DFT results

## CsAs3O8 [C2/c]
DD-r²SCANH with spin-orbit coupling results
bandgap difference (lowest direct − fundamental, DD-r2SCANH): 0.00 eV

## Ir3Al4 [R-3m]
r2SCAN results
formation energy of the most stable exchange antisite pair: 2.38 eV

## BaAl2Sb2O7 [R32]
r2SCAN results
STH level depth: 2.07 eV
hole self-trapping energy: 0.65 eV

## Zn2SnGeN4 [I-4]
HSE06 results
calculated min. direct gap: 2.08 eV
bandgap calculated with spin–orbit coupling (SOC): 2.07 eV
density ρ: 6.35 g/cm^3
formation energy ΔEcp relative to the most competing phases: 31 meV/atom

## rhombohedral tungsten disulphide, start: r²SCAN
GW (G0W0 from r²SCAN) results
calculated band gap: 1.60 eV
experiment: optical gap 2.07 eV (3R)

## Cu2ZnSiS4 (copper zinc silicon sulfide) [Pmn21]
r2SCAN results
formation energy per atom: -0.68 eV atom⁻¹

## Mg2ZnO3 [I4/mmm]
r2SCAN results
remark: or more
hole effective mass in the heaviest direction: 50 m0

## CsNa5As2 [Immm]
r²SCAN+rVV10 results
formation energy per atom: -0.50 eV atom⁻¹

## MnAs2O6(10-12) surface [P-31m]
r²SCAN+U results
surface energy σ: 0.90 J/m^2

## MgHg3Te4(110) surface [P-43m], against: CdTe
r²SCAN+rVV10 results
ionization potential (semilocal DFT): 5.31 eV
semi-local DFT electron affinity (EA): 4.94 eV

## Ho5Tl4 [P63/mcm], neutral thallium-site vacancy (VTl)
r2SCAN results
remark: 4f moments left out
ΔM_tot per vacancy: -0.23 μB

## Sn4Sb2P(0001) surface [R-3m]
r²SCAN+rVV10 results
work function: 4.72 eV

## YScO2 [R-3m], temperature: 1800
PET-MAD, by classical dynamics results
average coefficient of linear thermal expansion between 300 K and 1800 K from MD simulations using a universal machine-learning potential: 12.4 10⁻⁶/K

## Ti3Cd3O [Fd-3m]
r²SCAN+rVV10 results
formation energy per atom: -0.72 eV atom⁻¹

## Cu23Ag17 [P1]
revTPSS results
formation energy per atom: 0.10 eV atom⁻¹

## Cd2Ge2AsP3 [C2], interstitial fluorine (F_{i})
the study of a defect (r²SCAN, against HSE06's band edges) results
defect formation energy at mid-gap under the most favorable growth conditions: 1.43 eV
formation energy of the interstitial with the Fermi level at midgap, referenced to the pure element: -2.11 eV

## Sb2AsS2 [C2/m]
r²SCAN+D4 results
average volume per atom: 24.7 Å3/atom
experiment: volume 24.04 Å³/atom (diffraction)

## BaSrSiS4 [P21/c]
PBEsol ΔSCF, scaled to measurement results
estimated energy of the first Ce³⁺ 4f–5d absorption band: 3.38 eV

## InSbO4 (indium antimonate) [P2/c], (11-1) surface
r2SCAN results
VBM depth below vacuum: 7.49 eV

## Sr3AlSb3 [Cmce]
r²SCAN+rVV10 results
hydrogenic donor binding energy: 28.8 meV
hydrogenic donor radius: 16.0 Å
ε_static (point-charge screening): 15.7

## Ba2Al7Si [P4mm]
r²SCAN, from the Fermi surface results
mean plasma energy ħω_p: 3.84 eV

## β-magnesium diphosphate [C2/m]
HSE06 results
calculated min. direct gap: 7.76 eV
density ρ: 3.14 g/cm^3
formation energy ΔEcp relative to the most competing phases: 6 meV/atom
experiment: Mg2P2O7 (monoclinic, P21/c): density 3.058 g/cm³

## EuMoO4 [I41/a]
r2SCAN results
rigidity modulus: 39 GPa
E-modulus: 101 GPa

## CuCd2AlTe4 [I-42m], Te vacancy
the study of a defect (r²SCAN+rVV10, against HSE06's band edges) results
defect formation energy at mid-gap under the most favorable growth conditions: 2.49 eV